Calculated properties

Calculations on ZnAs2Te in R3m with rev-vdW-DF2 yield a directionally averaged hole effective mass (harmonic mean) of 0.229 m0, a G_H of 24.08 GPa, a Hill Young's modulus E_H of 62.09 GPa, an elastic stiffness constant C11 of 82.50 GPa and an elastic stiffness constant C12 of 38.02 GPa.

With r2SCAN meta-GGA, we obtain for silicon(IV) oxide (SiO2) in Cc (+3% shear strain between [010] and [001]) (remark: doubtful) a directionally averaged hole effective mass (harmonic mean) of 2.476 m0.

Calculations on AgHgSI in Pmma (+0.8% biaxial strain in the (001) plane) with r2SCAN meta-GGA (remark: doubtful) yield a directionally averaged hole effective mass (harmonic mean) of 1.279 m0.

With WC, we obtain for Ti2ZrBa3O9 in Cmmm (at 6 GPa) a directionally averaged hole effective mass (harmonic mean) of 1.259 m0.

Calculations on Cd3BeSe2Te2 in Pmm2 with GGA-PBEsol yield a directionally averaged hole effective mass (harmonic mean) of 0.177 m0 and a median optical transition energy of 4.535 eV.

Calculations on Ga2BN3 in Imm2 with GAM yield a directionally averaged hole effective mass (harmonic mean) of 0.468 m0.

Calculations on PAt3 in R-3 (-0.75% biaxial strain in the (0001) plane) with r2SCAN+D3(BJ) yield a directionally averaged hole effective mass (harmonic mean) of 1.497 m0.

With rVV10, we obtain for C6Al2Cl10N2S4 in P-1 (remark: doubtful) a directionally averaged hole effective mass (harmonic mean) of 2.660 m0.

With r2SCAN meta-GGA, we obtain for SnCl3Br in Pmn2_1 (at 2 GPa) a directionally averaged hole effective mass (harmonic mean) of 1.660 m0.

With r2SCAN meta-GGA, we obtain for NaMgRbTe2 in I-4m2 a directionally averaged hole effective mass (harmonic mean) of 0.871 m0.

Calculations on iron disilicide (FeSi2) in Cmce with GLLB-SC yield a directionally averaged hole effective mass (harmonic mean) of 0.247 m0. Experiment gives it a hole mass of 0.9 m_e (multi-band fit to Udono's measured conductivity).

With N12, we obtain for AlIrTiMg in F-43m a directionally averaged hole effective mass (harmonic mean) of 0.817 m0, a G_H of 76.27 GPa, a Hill Young's modulus E_H of 195.8 GPa, an elastic stiffness constant C11 of 204.2 GPa and an elastic stiffness constant C12 of 124.4 GPa.

With GGA-PBEsol, we obtain for AlRbP in C2/m a directionally averaged hole effective mass (harmonic mean) of 0.468 m0.

Calculations on Pb2H2Cl4 in P21/c with LAK yield a directionally averaged hole effective mass (harmonic mean) of 1.221 m0.

Calculations on C7H5Br2NO2 in P-1 with DFT-LDA yield a directionally averaged hole effective mass (harmonic mean) of 2.921 m0.

Calculations on CS2 in P42/mnm (at 2 GPa) with rVV10 (remark: doubtful) yield a directionally averaged hole effective mass (harmonic mean) of 0.737 m0.

With PBEsol+D3(BJ), we obtain for AlGaS2Se in Cmc21 (-1.6% biaxial strain in the (010) plane) a directionally averaged hole effective mass (harmonic mean) of 1.140 m0.

With r2SCAN-L, we obtain for LiH3O2 in C2/m (+0.75% biaxial strain in the (001) plane) a directionally averaged hole effective mass (harmonic mean) of 3.563 m0.

Calculations on chalcopyrite copper thiogallate (-0.75% uniaxial strain along [100]) with r2SCAN meta-GGA yield a directionally averaged hole effective mass (harmonic mean) of 0.464 m0, a strain energy E_s of 0.228 meV atom⁻¹ and a uniaxial stress (+ tensile, − compressive) of -0.441 GPa. Measurements on unstrained CuGaS2 (chalcopyrite, I-42d) find a hole mass of 0.69 m_e.

Calculations on Ge2S3Se in Pm with r2SCAN+D3(BJ) yield a directionally averaged hole effective mass (harmonic mean) of 0.501 m0.

With GGA-PBEsol, we obtain for TaGaSrO5 in C2/c (-0.75% uniaxial strain along [010]) a directionally averaged hole effective mass (harmonic mean) of 2.530 m0, a strain energy E_s of 0.518 meV atom⁻¹ and a uniaxial stress (+ tensile, − compressive) of -1.463 GPa.

With rVV10, we obtain for C2HCl5 in Pnma (at 2 GPa) a directionally averaged hole effective mass (harmonic mean) of 2.376 m0.

With GGA-PBEsol, we obtain for UCaBa2O6 in Fm-3m a directionally averaged hole effective mass (harmonic mean) of 1.776 m0, a G_H of 52.04 GPa, a Hill Young's modulus E_H of 134.1 GPa, an elastic stiffness constant C11 of 191.3 GPa and an elastic stiffness constant C12 of 62.93 GPa.

Calculations on NbCaNO2 in I4/mcm with r2SCAN meta-GGA yield a directionally averaged hole effective mass (harmonic mean) of 0.376 m0.